Simulation summary

## HfV2Ni4As4 (space group Pm)
HSE06 results
theoretical energy gap: 0.00 eV

## AuSbAs2 (space group No. 12)
HSE06 results
theoretical energy gap: 0.00 eV

## RbHo2Cu3S5 (space group No. 63)
HSE06 results
remark: 4f levels left out
theoretical energy gap: 2.45 eV

## Sr6Au5As (space group No. 71)
HSE06 results
theoretical energy gap: 0.00 eV

## RaIF (space group No. 129)
r2SCAN+rVV10 results
theoretical energy gap: 4.61 eV

## KZnAuSe2 (space group No. 67)
HSE06 results
theoretical energy gap: 2.14 eV

## RbK2CdCl5 (space group No. 71)
r2SCAN+rVV10 results
theoretical energy gap: 4.25 eV

## RbInSe2 (space group No. 15)
HSE06 results
theoretical energy gap: 2.60 eV

## LuB12H12 (space group No. 15)
HSE06 results
theoretical energy gap: 1.38 eV

## YbHgF4 (space group No. 123)
HSE06 results
theoretical energy gap: 0.00 eV

## CoSc2O4 (space group Fd-3m)
HSE06 results
theoretical energy gap: 4.77 eV

## Mg3(TeO3)2Br2 (space group No. 12)
HSE06 results
theoretical energy gap: 4.47 eV

## BeHBr (space group No. 36)
HSE06 results
theoretical energy gap: 6.03 eV

## CaLaAu (space group No. 189)
r2SCAN results
theoretical energy gap: 0.00 eV

## Rb2Gd4Cu4S9 (space group C2/m)
HSE06 results
theoretical energy gap: 1.77 eV
experiment: optical gap 1.94 eV (at an unstated temperature, by diffuse reflectance)

## Na3PaSe4 (space group Cmmm)
HSE06 results
theoretical energy gap: 2.27 eV

## NH4F (space group P-43m)
HSE06 results
theoretical energy gap: 8.93 eV

## CaMg9Ag2 (space group No. 141)
r2SCAN results
theoretical energy gap: 0.00 eV

## Sr2YPdO6 (space group No. 225)
r2SCAN results
theoretical energy gap: 0.00 eV

## UPuFeRu (space group No. 216)
r2SCAN results
theoretical energy gap: 0.00 eV

## MgNiVO(PO4)2 (space group No. 62)
HSE06 results
theoretical energy gap: 3.52 eV

## monoclinic TlGaSe2 (space group C2/c)
HSE06 results
theoretical energy gap: 1.81 eV
experiment: band gap 1.95 eV (monoclinic, indirect)

## C26H30O10 (space group P-1)
HSE06 results
theoretical energy gap: 3.17 eV

## Ce3ScO4Br4 (space group No. 38)
HSE06 results
theoretical energy gap: 3.41 eV

## Hg2V3Cl8 (space group No. 12)
HSE06 results
theoretical energy gap: 0.00 eV

## RbEuIrH6 (space group No. 216)
HSE06 results
theoretical energy gap: 2.73 eV

## Co3(AsO4)2 (space group No. 82)
HSE06 results
theoretical energy gap: 3.47 eV

## Sr3Mn2N4 (space group Pnna)
r2SCAN results
theoretical energy gap: 0.50 eV

## Y3Pd2Zn3 (space group No. 189)
r2SCAN results
theoretical energy gap: 0.00 eV

## cubic KClO4 (space group F-43m)
r2SCAN results
theoretical energy gap: 6.04 eV
experiment: KClO4 (Pnma): band gap 6.0 eV (approximate value)

## CsMgAuSe2 (space group No. 67)
r2SCAN+rVV10 results
theoretical energy gap: 2.45 eV

## Cs2NaTlSb2 (space group No. 72)
r2SCAN+rVV10 results
theoretical energy gap: 0.40 eV